First-principles data

We ran HSE03 on 4H-SiC and found that its theoretical smallest direct gap is 4.176 eV. As measured, SiC (cubic, F-43m) has a smallest direct gap of 6.0 eV (300 K).
We ran PBE+D3(BJ) on monoclinic Mo4SSe6Te (Pm) (+4.5% uniaxial strain along [010], other dimensions held) and found that its theoretical smallest direct gap is 1.125 eV.
When cubic SrTiO3 (+2% biaxial strain in the (001) plane) is calculated with PBE, the theoretical smallest direct gap is 2.157 eV. Experimentally, unstrained SrTiO3 (cubic perovskite, Pm-3m) has a smallest direct gap of 3.75 eV.
When 2H-WSe2 is calculated with rev-vdW-DF2, the theoretical smallest direct gap is 1.516 eV. In the lab, it shows a smallest direct gap of 1.62 eV (300 K, piezoreflectance).
We ran PBE on tetragonal NaLaTi2O6 (P4/mmm) and found that its theoretical smallest direct gap is 2.157 eV.
We ran PBE0 on Na2MgSe2 (Ibam) (-1.2% uniaxial strain along [001]) and found that its theoretical smallest direct gap is 3.811 eV.
When Ba2ZrPbO6 (P4/mmm) is calculated with HSEsol, the theoretical smallest direct gap is 1.784 eV.
When SiO2 (C2) is calculated with HSE06@PBE, the theoretical smallest direct gap is 7.559 eV. Measurements on SiO2 (P42/mnm) find an optical gap of 8.75 eV (single crystal, 290 K, optical absorption threshold).
When LiBaF3 (Pm-3m) (+1.5% shear strain between [110] and [001]) is calculated with GW (G0W0@PBE), the theoretical smallest direct gap is 9.837 eV. Experiment gives unstrained LiBaF3 (Pm-3m) an optical gap of 10.08 eV (single crystal, VUV absorption edge).
When tetragonal Mg2SiO4 (I4/mmm) is calculated with RPBE, the theoretical smallest direct gap is 4.409 eV. Experiment gives Mg2SiO4 (forsterite, Pnma) a band gap of 7.8 eV.
We ran PBEsol on rhombohedral Li8PtO6 (R-3) (at 2.5 GPa) and found that its theoretical smallest direct gap is 2.241 eV.
We ran PBE on lanarkite (Pb2SO5) (+2% biaxial strain in the (001) plane, other dimensions held) and found that its theoretical smallest direct gap is 3.224 eV.